First-principles data

AlSc2In2N5 [R3m] | revPBE | electron effective mass m*: 0.58 mₑ
LaAgZn [P-6m2], ε_[11-20] = -1%, uniaxial | RPBE | cell volume per atom: 24.9 Å³/atom
ScTaO4 (scandium tantalate) [Cmc21] | SevenNet-l3i5 (machine-learned potential) (remark: without LO-TO splitting) | highest-frequency Γ mode without LO–TO splitting: 957 cm^-1
Ta2Si [I4/mcm], +1.5% biaxial strain in the (001) plane | PBEsol | N(E) within ~0.2 eV of EF: 0.564 states/eV per atom | total energy per atom referenced to zero strain: 8.817 meV/atom | mean in-plane stress σ∥ (positive = tensile): 6.024 GPa
Hg2Cd2SeSTe2 [Pmm2] | LDA | cell volume per atom: 29.6 Å³/atom
Hg2AuBi [F-43m] | PBEsol (remark: doubtful: the k-mesh, or the interpolation on it, may be too coarse) | N(E) within ~0.2 eV of EF: 0.525 states/eV per atom | mean Fermi velocity ⟨vF⟩: 7.851 10⁵ m/s
GeSn5N8 [I-4] | r2SCAN | G_VRH: 51.66 GPa | Young's modulus (Voigt–Reuss–Hill average): 133.0 GPa | elastic tensor component C11: 130.8 GPa | elastic tensor component C12: 96.60 GPa | elastic tensor component C13: 82.20 GPa
GeSiO4 [C2], ε_[001] = -1.5%, uniaxial | rigid-ion Morse (force field) | total energy per atom referenced to zero strain: 0.386 meV/atom | uniaxial stress (tension positive): -0.518 GPa
Hf2Zr3CN4 [I4mm], ε_[110] = +1%, uniaxial | revTPSS | computed band gap: 0.00 eV
Ti3TaCo12 [R-3m], (0001) in-plane biaxial strain of +2.4%, no out-of-plane cell relaxation | LDA | average nearest-neighbor distance ⟨dNN⟩: 2.488 Å | shortest Ti–X distance (X in the first shell): 2.477 Å | d_max from Ti to its first coordination shell: 2.538 Å
θ-alumina [C2/m], +1.6% biaxial strain parallel to (001) | LDA | electron effective mass m*: 0.37 mₑ
greenockite (cadmium sulfide), at 3 gigapascals | PBE0 | computed smallest direct gap: 2.813 eV; vs measured: CdS (P63mc) at ambient pressure: band gap = 2.42 eV